Simulation summary

PbBa₃O₅ (P4̄3m) by HSE -> enthalpy of formation -2.08 eV/atom
Sn₃S (Pmm2), +1% isotropic strain within the (001) plane by r²SCAN -> d_max from Sn to its first coordination shell 3.105 Å, (001) out-of-plane strain -0.797 %
Li2MgGeTe4 (I-4) by BEEF-vdW -> me* 0.53 mₑ
LuTlTe₂ (P6₃/mmc) by BEEF-vdW -> minimum optical phonon frequency ω_min at the Γ point (imaginary modes negative) 31.67 cm⁻¹
Sn₂Ru (P4/mmm) by OFR2 -> enthalpy of formation -0.08 eV/atom
AlCu₂Au (P4/mmm), with the lattice vectors of PdCu₂Al by HSE -> N(E) within ~0.2 eV of EF 0.226 states/eV per atom, average vF 13.46 10⁵ m/s
Pd₂Ir (I4/mmm) by WC -> N(E) within ~0.2 eV of EF 1.800 states/eV per atom, average vF 3.164 10⁵ m/s
AlB2-type CrB₂, +2% isotropic strain within the (0001) plane by vdW-DF2 (remark: doubtful: it relaxed to a cell whose proportions differ from the given one's by over 8%) -> magnetic moment 0.46 μB per atom
FeSi₂ (Cmce), +3% isotropic strain within the (100) plane by GLLB-SC -> direction-averaged hole mass mh (harmonic mean) 0.259 mₑ; vs experiment: unstrained FeSi2 (Cmce): hole mass = 0.9 m_e (multi-band fit to Udono's measured conductivity)
Pb2TaO4 (I4/mmm) by HSE -> calculated band gap 0.00 eV
IrNdP (I4₁md) by GGA-PBEsol -> volume 19.0 Å³/atom
TaTiSi (I4/mmm) by GGA-PBEsol -> enthalpy of formation -0.57 eV/atom
Nb6Au7 (R-3m) by optB86b-vdW (remark: doubtful: it includes the strain energy of another functional's geometry) -> enthalpy of formation 0.11 eV/atom
AlNiCoNb (P4₂/mmc) by MS-B86bl (remark: doubtful) -> magnetic moment 0.35 μB per atom
ordered Hg₀.₂Cd₀.₈Te (R3m) by DFT-LDA (remark: doubtful: it includes the strain energy of another functional's geometry) -> enthalpy of formation -0.29 eV/atom
MoNaF₆ (Fm3̄m) by r²SCAN -> cell parameter a 8.272 Å, mass per unit volume 2.733 g cm⁻³, mean nearest-neighbour distance 1.935 Å; vs experiment: a = 8.194 Å (powder X-ray diffraction)